| formula | space group | case | functional | net moment [μB per atom] | observed |
|---|---|---|---|---|---|
| Fe3CoPt3Ni5 | Pmm2 | -1.5% biaxial strain parallel to (001) | GGA-PBE | 1.25 | - |
| Ni3Pd | C2/m | - | GGA-PBE | 0.60 | Ni0.75Pd0.25 (alloy, Fm-3m): saturation moment per atom = 0.59 μB |